At the GGA-PBEsol level, SnSi7 (R3m) shows a calculated band gap of 0.0 eV.

When Zr (P63/mmc) is measured, the band gap is 0 eV (a metal, no gap). At the GGA-PBE level, alpha-Zr shows a calculated band gap of 0.0 eV.

Experimentally, CsCdBr3 (P63/mmc) has an optical gap of 4.1 eV (experimental value quoted from earlier work). At the PW91 level, cubic CsCdBr3 shows a calculated band gap of 0.5 eV.

Measurements on unstrained BN (zincblende, F-43m) find a band gap of 6.4 eV (300 K, indirect). According to HSE06@PBE, BN (F-43m) (-3% uniaxial strain along [110]) has a calculated band gap of 5.6 eV.

According to LDA, chalcopyrite LiAlTe2 has a calculated band gap of 2.2 eV.

According to RPBE, KTiS2 (P-3m1) has a calculated band gap of 0.0 eV.

In the lab, KTaO3 (Pm-3m) shows a band gap of 3.6 eV (n-type). At the HSE06@PBE level, cubic perovskite KTaO3 (under biaxial strain of -0.75% in the (001) plane) shows a calculated band gap of 4.0 eV.

In experiments on unstrained GaN (wurtzite, P63mc), the band gap is 3.42 eV (300 K). At the HSE06@PBE level, wurtzite GaN (under biaxial strain of -2.25% in the (0001) plane) shows a calculated band gap of 3.3 eV.

Experiment gives unstrained GaP (zincblende, F-43m) a band gap of 2.25 eV (300 K). According to GGA-PBEsol, 3C-GaP (under biaxial strain of -1.6% in the (001) plane) has a calculated band gap of 1.3 eV.

According to GGA-PBEsol, ScRu (Pm-3m) (in the ScAg lattice) has a calculated band gap of 0.0 eV.

At the HSE06@PBE level, HP3-SiS2 (under biaxial strain of -4.5% in the (001) plane) shows a calculated band gap of 3.7 eV.

When unstrained ZnTe (F-43m) is measured, the band gap is 2.26 eV (298 K). According to HSE, zinc-blende ZnTe (-1.5% (110) biaxial strain, out-of-plane dimension fixed) has a calculated band gap of 2.4 eV.

At the GW (G0W0 from PBE) level, RbICl2 (R-3m) shows a calculated band gap of 4.3 eV.

In the lab, Hf (P63/mmc) shows a band gap of 0 eV (hcp, a metal, no gap). According to GGA-PBE, hcp Hf (P6_3/mmc) has a calculated band gap of 0.0 eV.

At the GGA-PBEsol level, antifluorite Na2Se (Fm-3m) (+1% biaxial strain in the (001) plane) shows a calculated band gap of 1.9 eV.

As measured, NaBr (Fm-3m) has a band gap of 7.1 eV. According to HSE06@PBE, NaBr (Cmcm) has a calculated band gap of 4.8 eV.

In experiments on unstrained BeTe (zinc blende, F-43m), the band gap is 2.8 eV (300 K, indirect, optical reflection). At the HSEsol level, zinc-blende BeTe (under biaxial strain of +3.6% in the (110) plane) shows a calculated band gap of 2.4 eV.

In the lab, ZnS (F-43m) shows a band gap of 3.8 eV (zincblende, direct). At the PW91 level, sphalerite (ZnS) shows a calculated band gap of 2.0 eV.

According to SCAN, Al2PSb (P-4m2) (pressurized to 1 GPa) has a calculated band gap of 0.9 eV.

At the r²SCAN+rVV10 level, Sr2GaTaO6 (I4/m) shows a calculated band gap of 4.6 eV.

Experimentally, unstrained BP (F-43m) has a band gap of 2.1 eV. At the r²SCAN level, zinc-blende BP (F-43m) (under biaxial strain of +2.4% in the (001) plane) shows a calculated band gap of 0.9 eV.

Experimentally, Si (Fd-3m) has a band gap of 1.12 eV (diamond structure). According to HSE, diamond cubic Si has a calculated band gap of 1.2 eV.

According to PBE0, In3GaN4 (R-3m) has a calculated band gap of 1.9 eV.

According to GGA-PBE, ScAlN2 (R3m) (uniaxial strain ∥ [1-100]: +0.5%) has a calculated band gap of 3.0 eV.

At the GGA-PBEsol level, K2Te (Fm-3m) (under biaxial strain of -1% in the (001) plane) shows a calculated band gap of 2.2 eV.

According to GGA-PBEsol, HfScCo4Si4 (Cmmm) has a calculated band gap of 0.0 eV.

Measurements on unstrained PbTe (rock salt, Fm-3m) find a band gap of 0.31 eV (300 K). According to GW (G0W0 from PBE), rock-salt PbTe (Fm-3m) (+1.5% biaxial strain in the (001) plane) has a calculated band gap of 1.1 eV.

At the r²SCAN level, Hf2CuAl (I4/mmm) (on the lattice of Ti2CuAl) shows a calculated band gap of 0.0 eV.

According to LDA, antifluorite Li2S (Fm-3m) has a calculated band gap of 3.2 eV.

Measurements on SrSb2O6 (P-31m) find a band gap of 5.0 eV (powder, optical). According to PBE0@PBE, PbSb2O6-type SrSb2O6 (P-31m) has a calculated band gap of 5.5 eV.

Measurements on unstrained AlN (2H, P63mc) find a band gap of 6.2 eV (direct). According to PBE+D3, wurtzite AlN (P6_3mc) (uniaxial strain ∥ [11-20]: +0.75%) has a calculated band gap of 4.4 eV.

At the GGA-PBEsol level, B2NAs (P-4m2) (under biaxial strain of +1% in the (001) plane) shows a calculated band gap of 0.0 eV.